DFT results

Compound  Symmetry  Case  Method  Result  measured
ordered HfRu₂Sn₀.₅Ge₀.₅  P4/mmm, tetragonal  -  HSE06 hybrid DFT  calculated least direct gap 0.43 eV; calculated band gap with spin-orbit coupling 0.38 eV  -
NaMg₂AlTe₄  I4̄2m, tetragonal  against: water  G0W0@r2SCAN  calculated band gap by G0W0 3.88 eV  -
LiRe₃N₆  P6₃/mcm, hexagonal  -  r2SCAN meta-GGA  net moment 0.0 μB per atom  -
YBi₂O₄I  P4/mmm, tetragonal  -  r2SCAN+rVV10  volume 18 Å³ per atom  volume 18.14 Å³/atom (diffraction)
Sn₂Se₃  C2/m, monoclinic  -  r2SCAN+rVV10  density 5.89 g/cm³; energy above competing phases 50 meV/atom; cohesive energy 3.41 eV/atom; states at Fermi level 0.38 per eV per atom  -
scheelite-type BaWO4  I41/a  -  r2SCANh  volume 17 Å³ per atom  -
TiV19O20  P-1  -  r2SCAN+U  net moment 0.0 μB per atom  -
Lu₁₅ScTi₇GeO₄₀  P1, triclinic  -  r2SCANh  density 6.98 g/cm³; energy above competing phases 82 meV/atom  -
CaMg₇Ni₂O₁₀  C2/m, monoclinic  -  r2SCAN+U+rVV10  bulk modulus 169 GPa  -
Gd2ScGaO6  P21/c  (010) surface, against: GaN  HSE06, as a correction to r2SCAN  ionisation energy by HSE06 7.38 eV; electron affinity by HSE06 0.99 eV  -
Mg₁₅NiO₁₆  P4₂/mmc, tetragonal  -  r2SCAN0  volume 9 Å³ per atom  -
V₂WCo₃GaGe₂  Imm2, orthorhombic  -  r2SCAN meta-GGA  net moment 0.0 μB per atom  -
TlAgMgHgS₄  I4̄, tetragonal  -  r2SCANh  calculated band gap 1.1 eV  -
As₂SeS₂  P2₁/c, monoclinic  (100) face  r2SCAN+rVV10  surface energy 0.2 J/m²  -
RbBa2AgHg2Se2S2F2  C2/m  (171) surface  r2SCAN meta-GGA  surface energy 0.3 J/m²  -
Ca₃PbS₄  C2/m, monoclinic  -  r2SCAN meta-GGA  density 3.93 g/cm³; energy above competing phases 16 meV/atom; cohesive energy 4.60 eV/atom  -
ordered W₀.₅Mo₀.₅CoB  Pmn2₁, orthorhombic  dilute Cu solute  r2SCAN meta-GGA  heat of solution of Cu 0.99 eV; heat of solution of Cu at saturation 0.99 eV; change of volume by one atom of Cu 1.4 Å³; excess of the heat at saturation over that from the element 0.00 eV  -
Lu₂IrAl₃  P6₃/mmc, hexagonal  (213̄0) face  r2SCAN meta-GGA  surface energy 1.6 J/m²  -
AlV₂Se₄  Fd3̄m, cubic  -  r2SCAN+rVV10  volume 21 Å³ per atom  -
BaLaSiO₃N  Pnma, orthorhombic  -  r2SCAN meta-GGA  energy of formation -2.9 eV per atom  -
YZr₁₁N₁₆  Pm, monoclinic  point defect Hᵢ  r2SCAN meta-GGA  binding energy of one added H atom 1.19 eV; volume that one added H atom takes up 2.6 Å³; change of the cell's net moment with one H atom added 0.00 μB  -
L21 Ru₂HfAl  -  -  r2SCAN meta-GGA  spin polarisation of the current, negative for the minority spin 0.00 %; lowest plasma frequency of any direction 4.77 eV; highest plasma frequency of any direction 4.77 eV; resistivity times mean free path 8.8 10⁻¹⁶ Ω m²; resistivity times mean free path, along the best axis 8.8 10⁻¹⁶ Ω m²; resistivity times mean free path, along the worst axis 8.8 10⁻¹⁶ Ω m²  -
K₃SbO₃  P2₁3, cubic  -  derived from HSE06, and from the study of self-trapping (r2SCAN+rVV10, with the carrier's self-interaction removed)  calculated band gap less the depth of the self-trapped hole's level 2.97 eV  -
BiOF  Pnma  -  r2SCAN+D4  net moment 0.0 μB per atom  -